Calculated properties

Compound  Symmetry  System  Method  Theoretical bandgap energy [eV]  experiment
1T-SnSe2  P-3m1  at 4 GPa  HSE06+D3(BJ)  0.9  SnSe2 (P-3m1): band gap = 1.0 eV (n-type)
SO3  P21/c  -  DD-RSH-CAM  10.9  -
MgK2ZnH4F2  I4/mmm  -  DFT-LDA  0.5  -
Fe4AsP3Te4  P1  -  r²SCAN  1.0  -
Zn₃S₂Se  R3m  -  HSE  2.8  -
Sn₃Pb₂Si₃  Amm2  -  r²SCAN  0.0  -
AlB5P5As  Pm  -  HISS  0.8  -
Zn2BC2  I4/mmm  -  optB88-vdW  0.0  -
hafnon (hafnium silicate)  -  -  HSE  7.2  HfSiO4 (amorphous): band gap = 6.0 eV
ZrW₂S₅Se  Cm  at 1.5 GPa  HSE  0.0  -
LaYRu₂Co₂B₄  C222  -0.75% uniaxial strain along [100]  DFT-LDA  0.0  -
SnGe₅N₈  F4̄3m  +1.6% biaxial strain in the (001) plane  HISS  3.6  -
Cd₂HgZnTe₄  R3m  -  r2SCANh  1.1  -
RbAuS₂O₈  P1̄  -  DD-RSH-CAM  5.7  -
Ba2Bi3  Immm  -2% biaxial strain in the (001) plane  HSE  0.0  unstrained Ba2Bi3 (Immm): band gap = 0 eV (a metal, no gap)
BaPdSb  P6̄m2  on the lattice of BaPdAs  AM05  0.0  -
Cs₂ZrBr₅I  I4mm  +1.6% biaxial strain in the (100) plane  r²SCAN  2.7  -
GeNb₃C₃Sn  Pmm2  +0.5% biaxial strain in the (001) plane  HSE12s  0.0  -
Sn4Ge7Si  P3m1  -3% biaxial strain in the (0001) plane, other dimensions held  GGA-PBEsol  0.0  -
B₃N₂P  I4̄m2  +0.75% biaxial strain in the (110) plane  HSE  2.2  -
V2SiMoC4  P3m1  -0.5% biaxial strain in the (0001) plane  SCAN+rVV10  0.0  -
wolframite-type MgMoO4  P2/c  -  HSE  4.0  MgMoO4 (C2/m): optical gap = 4.97 eV (the energy at which the edge's Urbach tails converge, from 100 to 500 K, by optical absorption, on a single crystal)
PbSiGe₆  I4̄  +3% biaxial strain in the (001) plane, other dimensions held  GGA-PBEsol  0.0  -
RuZn₂Ga  P6₃/mmc  -  HSE  0.0  -